* MoVS4, nanosheet: GGA-PBE density of states within about 0.2 eV of the Fermi level 0.386 states/eV per atom
* HfZr2CN2 in I4mm, tetragonal: r²SCAN density of states within about 0.2 eV of the Fermi level 0.250 states/eV per atom
* simple cubic Bi: PBE+D4 density of states within about 0.2 eV of the Fermi level 0.524 states/eV per atom, mean Fermi velocity 17.65 10⁵ m/s
* CoCuSi4 in R-3m, rhombohedral, +1.5% (0001) biaxial strain: GGA-PBEsol density of states within about 0.2 eV of the Fermi level 0.277 states/eV per atom, energy relative to the unstrained cell 4.784 meV/atom, mean in-plane stress, positive in tension 3.862 GPa
* FeCoNi2 in Pmm2: GGA-PBE density of states within about 0.2 eV of the Fermi level 1.024 states/eV per atom, mean Fermi velocity 2.639 10⁵ m/s, spin polarisation near the Fermi level -70.29 %, largest spin moment on one atom 2.779 μB
* SiC in P3m1, trigonal: LDA density of states within about 0.2 eV of the Fermi level 0.170 states/eV per atom
* HfZrCoP in P21/m: GGA-PBEsol density of states within about 0.2 eV of the Fermi level 0.779 states/eV per atom
* face-centered cubic Cu: GGA-PBEsol density of states within about 0.2 eV of the Fermi level 0.311 states/eV per atom, mean Fermi velocity 10.68 10⁵ m/s
* AgBi2 in I4/mmm, tetragonal: revPBE density of states within about 0.2 eV of the Fermi level 0.523 states/eV per atom, mean Fermi velocity 9.260 10⁵ m/s
* Ti4ZnPbC2 in P-6m2, hexagonal: LDA density of states within about 0.2 eV of the Fermi level 0.505 states/eV per atom
* Fe5Co3 in Im-3m: WC density of states within about 0.2 eV of the Fermi level 0.514 states/eV per atom, spin polarisation near the Fermi level -30.73 %, largest spin moment on one atom 2.638 μB
* AgInO2 in P3m1: GGA-PBEsol density of states within about 0.2 eV of the Fermi level 0.404 states/eV per atom, mean Fermi velocity 1.318 10⁵ m/s
* MgAg4Cd2Sn in R-3m, -1.5% uniaxial strain along [0001]: GGA-PBE density of states within about 0.2 eV of the Fermi level 0.269 states/eV per atom, energy relative to the unstrained cell 1.412 meV/atom, uniaxial stress, positive in tension -1.205 GPa
* W2Ta in P-3m1, trigonal: r²SCAN density of states within about 0.2 eV of the Fermi level 0.430 states/eV per atom, mean Fermi velocity 7.301 10⁵ m/s
* MgAuGa in P-62m, hexagonal: r²SCAN (remark: doubtful) density of states within about 0.2 eV of the Fermi level 0.253 states/eV per atom
* ZrTiSi2 in Pmn2_1, orthorhombic: r²SCAN density of states within about 0.2 eV of the Fermi level 0.268 states/eV per atom
* Ga2NAs in R3m, rhombohedral, +1.5% [1-100] uniaxial strain, lateral dimensions fixed: GGA-PBE density of states within about 0.2 eV of the Fermi level 0.138 states/eV per atom, energy relative to the unstrained cell 1.650 meV/atom, uniaxial stress, positive in tension 1.925 GPa
* beta-FeB in Pnma, spins alternating (010) planes: GGA-PBEsol density of states within about 0.2 eV of the Fermi level 0.902 states/eV per atom, largest spin moment on one atom 0.983 μB, energy relative to the ferromagnetic start 60.65 meV per Fe atom [measured: FeB (Pnma): ordered moment 1.1 μB (for Fe, 4 K, magnetisation)]
* ScFeGe in P-62m, hexagonal, +1% (10-10) biaxial strain: MS2 density of states within about 0.2 eV of the Fermi level 0.640 states/eV per atom, spin polarisation near the Fermi level -24.62 %, largest spin moment on one atom 2.375 μB [measured: unstrained ScFeGe (hexagonal Fe2P-type, P-62m): ordered moment 0.53 μB (single crystal, for Fe, 4 K, single-crystal neutron diffraction)]
* SnP in Fm-3m, cubic, lattice fixed to that of SnAs: GGA-PBEsol density of states within about 0.2 eV of the Fermi level 0.352 states/eV per atom, mean Fermi velocity 13.08 10⁵ m/s, Drude plasma energy (mean over directions) 8.319 eV, resistivity times mean free path, ρλ (mean over directions) 9.505 10⁻¹⁶ Ω m²
* SnSbF in P-6m2, hexagonal, at 2 GPa: r2SCAN+rVV10 density of states within about 0.2 eV of the Fermi level 0.421 states/eV per atom, mean Fermi velocity 7.743 10⁵ m/s
* Pb2TiTaO6 in P4/mmm, tetragonal, at 12 GPa: WC density of states within about 0.2 eV of the Fermi level 0.264 states/eV per atom
* Co5Cu3 in P-6m2, hexagonal, -2.4% (0001) biaxial strain: GGA-PBE density of states within about 0.2 eV of the Fermi level 0.802 states/eV per atom, spin polarisation near the Fermi level -59.98 %, largest spin moment on one atom 1.703 μB, mean in-plane stress, positive in tension -10.84 GPa
* WVSe2Te2 in P-6m2, hexagonal: GGA-PBE density of states within about 0.2 eV of the Fermi level 0.355 states/eV per atom, spin polarisation near the Fermi level -13.74 %, largest spin moment on one atom 0.677 μB
* TiNbVN3 in Imm2, orthorhombic: r2SCAN+rVV10 density of states within about 0.2 eV of the Fermi level 0.444 states/eV per atom, spin polarisation near the Fermi level 19.21 %, largest spin moment on one atom 1.795 μB
* Hf4C3N in R-3m, +1% biaxial strain in the (0001) plane: r²SCAN density of states within about 0.2 eV of the Fermi level 0.137 states/eV per atom
* NiFe in R-3m, rhombohedral: RPBE density of states within about 0.2 eV of the Fermi level 0.865 states/eV per atom, mean Fermi velocity 3.539 10⁵ m/s, spin polarisation near the Fermi level -50.26 %, largest spin moment on one atom 2.426 μB [measured: NiFe (alloy, Fm-3m): ordered moment 2.6 μB (for Fe, neutron diffuse scattering)]
* CoNi4Cu5 in P-6m2, hexagonal, +3% (0001) biaxial strain: AM05 density of states within about 0.2 eV of the Fermi level 0.994 states/eV per atom, spin polarisation near the Fermi level -28.76 %, largest spin moment on one atom 1.631 μB
* PtCoOSe in R3m, rhombohedral, [1-100] axis strained uniaxially by +1.5%: optB88-vdW (remark: doubtful) density of states within about 0.2 eV of the Fermi level 0.437 states/eV per atom
* Li2InSb in P4/mmm, +0.8% biaxial strain in the (001) plane: revPBE density of states within about 0.2 eV of the Fermi level 0.288 states/eV per atom, mean Fermi velocity 9.953 10⁵ m/s
* RuCoAl2 in P4/mmm, on the lattice of RuRhAl2: vdW-DF-cx density of states within about 0.2 eV of the Fermi level 0.650 states/eV per atom, mean Fermi velocity 3.792 10⁵ m/s, largest spin moment on one atom 0.000 μB
* TaTiRe2 in P2/m, monoclinic, (001) plane strained biaxially by -1.5%, remaining dimensions unchanged: GGA-PBE density of states within about 0.2 eV of the Fermi level 0.494 states/eV per atom, energy relative to the unstrained cell 14.02 meV/atom, mean in-plane stress, positive in tension -9.554 GPa